Pd1 Sn2 [Fm-3m, No. 225] / MACE-MPA-0 (machine-learned potential) / polycrystalline longitudinal sound velocity 3.479 km/s / v_t (polycrystal) 1.534 km/s / Debye temperature Θ_D from the average sound velocity 179.3 K [observed: Pd1 Sn2 (tetragonal, I41/acd): Debye temperature 172.2 K (calorimetric, low-temperature heat capacity)]
Co1 Mn3 [Pm-3m, No. 221] / MEAM (force field) / polycrystalline longitudinal sound velocity 5.288 km/s / v_t (polycrystal) 2.451 km/s / Debye temperature Θ_D from the average sound velocity 360.2 K
Br1 Cl4 Cs2 I1 Te1 [I4mm, No. 107] / PBEsol / polycrystalline longitudinal sound velocity 2.169 km/s / v_t (polycrystal) 1.221 km/s / Debye temperature Θ_D from the average sound velocity 124.1 K
Al4 P2 Sb3 Sc1 [P1, No. 1] / r²SCAN / polycrystalline longitudinal sound velocity 5.130 km/s / v_t (polycrystal) 2.616 km/s / Debye temperature Θ_D from the average sound velocity 292.7 K
Cd3 Mg1 S1 Se1 Te2 [Pm, No. 6] / PBEsol / polycrystalline longitudinal sound velocity 3.585 km/s / v_t (polycrystal) 1.681 km/s / Debye temperature Θ_D from the average sound velocity 182.0 K
Al5P4As [Imm2] / PBEsol / polycrystalline longitudinal sound velocity 7.351 km/s / v_t (polycrystal) 4.097 km/s / Debye temperature Θ_D from the average sound velocity 492.8 K
Hf1 O3 Zr2 [P-62c, No. 190] / PBEsol / polycrystalline longitudinal sound velocity 6.571 km/s / v_t (polycrystal) 3.773 km/s / Debye temperature Θ_D from the average sound velocity 538.3 K
ordered Ba0.25Sr0.75Mg [Im-3m, No. 229] / HSEsol / polycrystalline longitudinal sound velocity 3.746 km/s / v_t (polycrystal) 2.270 km/s / Debye temperature Θ_D from the average sound velocity 223.6 K
As2 Ge1 K1 Rb1 [Ima2, No. 46] / PBEsol / polycrystalline longitudinal sound velocity 3.004 km/s / v_t (polycrystal) 1.587 km/s / Debye temperature Θ_D from the average sound velocity 167.0 K
Ba2Ca6ZnAg3 [I4mm] / PBEsol / polycrystalline longitudinal sound velocity 3.244 km/s / v_t (polycrystal) 1.812 km/s / Debye temperature Θ_D from the average sound velocity 189.8 K
Y2Na2S2TeSe [Amm2] / PBEsol / polycrystalline longitudinal sound velocity 4.823 km/s / v_t (polycrystal) 2.770 km/s / Debye temperature Θ_D from the average sound velocity 315.5 K
Cs2KIn2I5 [C2/m] / LDA / polycrystalline longitudinal sound velocity 2.350 km/s / v_t (polycrystal) 1.191 km/s / Debye temperature Θ_D from the average sound velocity 112.8 K
ScPtAs [F-43m] / WC / polycrystalline longitudinal sound velocity 4.570 km/s / v_t (polycrystal) 2.268 km/s / Debye temperature Θ_D from the average sound velocity 284.1 K
Y3ZrO [Pm-3m] / SevenNet-l3i5 (machine-learned potential) / polycrystalline longitudinal sound velocity 4.720 km/s / v_t (polycrystal) 2.227 km/s / Debye temperature Θ_D from the average sound velocity 265.4 K
Al1 La7 [Fm-3m, No. 225] / SevenNet-0 (machine-learned potential) / polycrystalline longitudinal sound velocity 2.415 km/s / v_t (polycrystal) 1.057 km/s / Debye temperature Θ_D from the average sound velocity 109.9 K
Al6 Co4 Nb1 Ta1 [I4/mmm, No. 139] / PBEsol / polycrystalline longitudinal sound velocity 6.651 km/s / v_t (polycrystal) 3.807 km/s / Debye temperature Θ_D from the average sound velocity 536.7 K
Cu1 Mg2 Sc1 [F-43m, No. 216] / MACE-MPA-0 (machine-learned potential) / polycrystalline longitudinal sound velocity 5.317 km/s / v_t (polycrystal) 2.981 km/s / Debye temperature Θ_D from the average sound velocity 370.3 K
Ti3TaC [Pm-3m] / MACE-MPA-0 (machine-learned potential) / polycrystalline longitudinal sound velocity 5.461 km/s / v_t (polycrystal) 2.722 km/s / Debye temperature Θ_D from the average sound velocity 370.9 K
Ag1 Cu3 Mg1 Sc1 [R3m, No. 160] / HSE06 / polycrystalline longitudinal sound velocity 4.954 km/s / v_t (polycrystal) 2.742 km/s / Debye temperature Θ_D from the average sound velocity 360.8 K
AlN (aluminum nitride) [R3m, No. 160] / r²SCAN / polycrystalline longitudinal sound velocity 10.94 km/s / v_t (polycrystal) 6.405 km/s / Debye temperature Θ_D from the average sound velocity 968.5 K [observed: AlN (P63mc): longitudinal speed of sound 11.27 km/s, transverse speed of sound 6.396 km/s (single crystal, average of measured single-crystal elastic constants); AlN (wurtzite, P63mc): Debye temperature 1150 K]
Cr3 Mo1 Ti2 [R-3m, No. 166] / HSE06 / polycrystalline longitudinal sound velocity 6.789 km/s / v_t (polycrystal) 3.258 km/s / Debye temperature Θ_D from the average sound velocity 453.7 K
Ag1 Ga1 In1 La1 [F-43m, No. 216] / MACE-MPA-0 (machine-learned potential) / polycrystalline longitudinal sound velocity 3.126 km/s / v_t (polycrystal) 1.330 km/s / Debye temperature Θ_D from the average sound velocity 156.5 K
ordered Hf0.5Ti1.5C [Pm, No. 6] / PBEsol / polycrystalline longitudinal sound velocity 5.957 km/s / v_t (polycrystal) 3.380 km/s / Debye temperature Θ_D from the average sound velocity 468.0 K
S3 Sc1 Se3 Y5 [Cm, No. 8] / PBEsol / polycrystalline longitudinal sound velocity 5.566 km/s / v_t (polycrystal) 3.193 km/s / Debye temperature Θ_D from the average sound velocity 380.9 K
Cd1 Cu4 Zr1 [F-43m, No. 216] / PET-OMat-S (machine-learned potential) / polycrystalline longitudinal sound velocity 4.697 km/s / v_t (polycrystal) 2.513 km/s / Debye temperature Θ_D from the average sound velocity 341.6 K
Ag3 Se4 V1 [P-43m, No. 215] / PET-OMat-S (machine-learned potential) / polycrystalline longitudinal sound velocity 2.507 km/s / v_t (polycrystal) 1.300 km/s / Debye temperature Θ_D from the average sound velocity 139.3 K
Ni1 Pt2 Sc1 [P4/mmm, No. 123] / PBEsol / polycrystalline longitudinal sound velocity 4.883 km/s / v_t (polycrystal) 2.645 km/s / Debye temperature Θ_D from the average sound velocity 360.8 K
Al1 B3 P4 [Cm, No. 8] / PET-OMAD-S (machine-learned potential) / polycrystalline longitudinal sound velocity 9.380 km/s / v_t (polycrystal) 5.598 km/s / Debye temperature Θ_D from the average sound velocity 772.5 K
Cr4 V1 Zr1 [F-43m, No. 216] / LDA / polycrystalline longitudinal sound velocity 6.519 km/s / v_t (polycrystal) 2.898 km/s / Debye temperature Θ_D from the average sound velocity 414.0 K
As1 Ir4 Sb3 Se4 [R3, No. 146] / PBEsol / polycrystalline longitudinal sound velocity 4.992 km/s / v_t (polycrystal) 2.858 km/s / Debye temperature Θ_D from the average sound velocity 353.3 K
Co4 Er1 Mn1 [F-43m, No. 216] / SevenNet-0 (machine-learned potential) / polycrystalline longitudinal sound velocity 4.099 km/s / v_t (polycrystal) 1.810 km/s / Debye temperature Θ_D from the average sound velocity 255.3 K
Hf1 Nb1 V4 [F-43m, No. 216] / MACE-MPA-0 (machine-learned potential) / polycrystalline longitudinal sound velocity 5.243 km/s / v_t (polycrystal) 2.523 km/s / Debye temperature Θ_D from the average sound velocity 338.3 K